DFT results

At the r2SCAN+rVV10 level, Sn3S5Se [R3] shows a hole effective mass mh* harmonically averaged over directions of 1.031 mₑ. According to GW (G0W0 from PBEsol), NaHCl2 [Pnnm] (uniaxially strained by +1.5% along [010]) has a calculated bandgap of 8.26 eV. According to r²SCAN, Al6N5As [R3] (-0.5% equibiaxial strain in (0001)) has an effective mass of electrons of 0.27 mₑ. According to GGA-PBEsol, Ta2NbIr3In3 [Amm2] has a formation enthalpy of -0.28 eV atom⁻¹. According to GGA-PBEsol, ZrCd2 [I41/amd] (-0.75% biaxial strain in the (001) plane) has an average DOS within approximately ±0.4 eV of the Fermi level of 0.868 states/eV per atom, an elastic strain energy of 0.899 meV per atom and a mean in-plane stress (negative in compression) of -0.830 GPa. According to HISS, Fe7Ni2 [P-3m1] has a calculated bandgap of 0.00 eV. According to optB86b-vdW, Ta2AlC [P63/mmc] (external pressure of 15 GPa) has an average DOS within approximately ±0.2 eV of the Fermi level of 0.307 states/eV per atom. At the GGA-PBEsol level, RbKHgSb [P63mc] shows a formation enthalpy of -0.27 eV atom⁻¹. At the LDA level, HfZrSiP [P-6m2] shows a formation enthalpy of -1.04 eV atom⁻¹. According to GGA-PBEsol, ordered Rb0.5K0.5Cu2Cl2I [Pm] (+1.5% equibiaxial strain in (100)) has an average volume per atom of 25.8 Å3/atom. At the r2SCAN+rVV10 level, Mg2Ga [P-62m] shows an average DOS within approximately ±0.2 eV of the Fermi level of 0.292 states/eV per atom. At the r2SCAN+D3(BJ) level, ScSe3 [Cmcm] (uniaxially strained by -1.2% along [010]) shows a cell parameter a of 3.788 Å, a unit cell dimension b of 23.11 Å, a unit-cell edge length c of 3.788 Å, a D_calc of 5.646 g/cm³, an average distance from each atom to its closest neighbor of 2.738 Å and a shortest Sc–neighbor distance in the first coordination shell of 2.798 Å. According to LDA, ZnFe2Se4 [C2/m] has a net magnetization of 0.33 μB/atom. According to r2SCAN+SOC, Nb2TiWC4 [P3m1] has a formation enthalpy of -0.17 eV atom⁻¹. At the r2SCAN+rVV10 level, CS2 [Pbcn] (at 6 GPa) shows a hole effective mass mh* harmonically averaged over directions of 0.626 mₑ. According to r²SCAN, RbNa2TcO4 [I-4] has an effective mass of electrons of 2.94 mₑ. According to HSE06+D3, MoS2 [P-6m2] has a calculated direct band gap of 2.242 eV. According to r²SCAN, BaPtPb [P213] (keeping the BaPtGe lattice) (remark: doubtful: the average over energy may be far from the value at the Fermi level itself, and can even change the other way) has an average DOS within approximately ±0.4 eV of the Fermi level of 0.314 states/eV per atom. At the MACE-MPA-0 (machine-learned potential) level, IrPtNi3Al5 [P4mm] shows a formation enthalpy of -0.77 eV atom⁻¹. According to HSE06, CuGa2PS2 [I-4m2] has a calculated bandgap of 1.64 eV. At the r²SCAN level, ordered In3P0.5Sb1.5Bi [Cm] shows a formation enthalpy of -0.17 eV atom⁻¹. At the GGA-PBEsol level, ordered Ba0.5Sr0.5Cr2O4 [P-31m] shows an average volume per atom of 14.5 Å3/atom. At the MACE-MPA-0 (machine-learned potential) level, ZnFe2CrO6 [R3] shows a wavenumber of the lowest-lying optical phonon at the Brillouin zone centre (negative if imaginary) of 94.20 cm^-1. According to LDA, SrBi2S4 [R3m] (R3m ordering, 10% unlike pairs) has a calculated bandgap of 0.00 eV. At the r²SCAN level, Au2In2Sb [P3m1] (at 1 GPa) shows a cell parameter a of 4.442 Å, a unit-cell edge length c of 7.067 Å, a D_calc of 10.25 g/cm³, an average distance from each atom to its closest neighbor of 2.823 Å, a shortest Au–neighbor distance in the first coordination shell of 2.729 Å and a longest Au bond length in the first coordination shell of 2.933 Å. At the HSE06 level, Cs2SnPbSe6 [P1] (-1% equibiaxial strain in (001)) (remark: doubtful: it relaxed to a cell whose proportions differ from the given one's by over 8%) shows an average volume per atom of 37.7 Å3/atom. According to PET-OMat-S (machine-learned potential), chalcopyrite CuGaTe2 [I-42d] (uniaxially strained by +3% along [100]) has an elastic strain energy of 3.294 meV per atom and a longitudinal stress in uniaxial tension (+) or compression (−) of 1.269 GPa. At the PET-OMat-S (machine-learned potential) level, Ba2SrCdTe4 [P2/m] shows an average volume per atom of 39.0 Å3/atom. At the GGA-PBEsol level, CsRbCaFeH6 [P3m1] shows a formation enthalpy of -0.28 eV atom⁻¹. According to HSE06, LiSb3O4Br2 [Amm2] (+2% biaxial strain in the (100) plane, other dimensions held) has an effective mass of electrons of 0.50 mₑ. According to r²SCAN, Tl2NbO3F [I4mm] (uniaxially strained by -1.5% along [100]) has a calculated bandgap of 2.21 eV. At the r2SCAN+D3(BJ) level, C7H9N [Fdd2] shows an average volume per atom of 9.0 Å3/atom. Experiment gives C7H9N (Fdd2) a volume of 9.48 Å³/atom (120 K, diffraction).